Computed values

r²SCAN predicts that Ca2Ti2MnO8 (space group C2/m) (+2% biaxial strain in the (001) plane, other dimensions held) has a magnetic moment of 0.23 μB per atom. PW91 gives CsMn2P2 (space group I4/mmm) (+1.6% biaxial strain in the (001) plane) a magnetic moment of 0.69 μB per atom. GGA-PBEsol predicts that a sheet of SnTaVS6 has a magnetic moment of 0.12 μB per atom. DFT-LDA gives LaCrGe3 (space group #194) ((0001) biaxial strain, ε = -1%) a magnetic moment of 0.24 μB per atom. Experimentally, unstrained LaCrGe3 (hexagonal, P63/mmc) has a saturation moment per atom of 0.24 μB (magnetization). GGA-PBEsol predicts that Ta3NbCo8 (space group #156) has a magnetic moment of 0.04 μB per atom. r²SCAN gives Mn2Au3Ni3 (space group #115) a magnetic moment of 1.24 μB per atom. DFT-LDA predicts that Ti3Pb3S2O2 (space group #5) has a magnetic moment of 0.00 μB per atom. GGA-PBEsol predicts that HfMn3Fe3SiGe5 (space group #3) ((100) biaxial strain, ε = +0.8%) has a magnetic moment of 0.74 μB per atom. LAK predicts that Sr2Mn2O5 (space group #123) (ferromagnetic order) has a magnetic moment of 0.77 μB per atom. revTPSS gives CuCd5O6 (space group #157) a magnetic moment of 0.09 μB per atom. rev-vdW-DF2 gives VSbO3 (space group #99) (remark: not the ground state) a magnetic moment of 0.00 μB per atom. rSCAN predicts that Ti2AlRuO6 (space group #146) has a magnetic moment of 0.10 μB per atom. RPBE gives CuAsF4 (space group Cmmm) (at 12 GPa) a magnetic moment of 0.00 μB per atom. rev-vdW-DF2 gives tolbachite (copper dichloride) (space group #12) ([100]–[010] shear strain: +1.5%) a magnetic moment of 0.00 μB per atom. PBE+U predicts that EuFe6Ge4Si2 (space group #63) has a magnetic moment of 0.16 μB per atom. GGA-PBE gives MnFe2Ni2 (space group #107) (ε_[001] = +1%, uniaxial) (remark: doubtful) a magnetic moment of 0.66 μB per atom.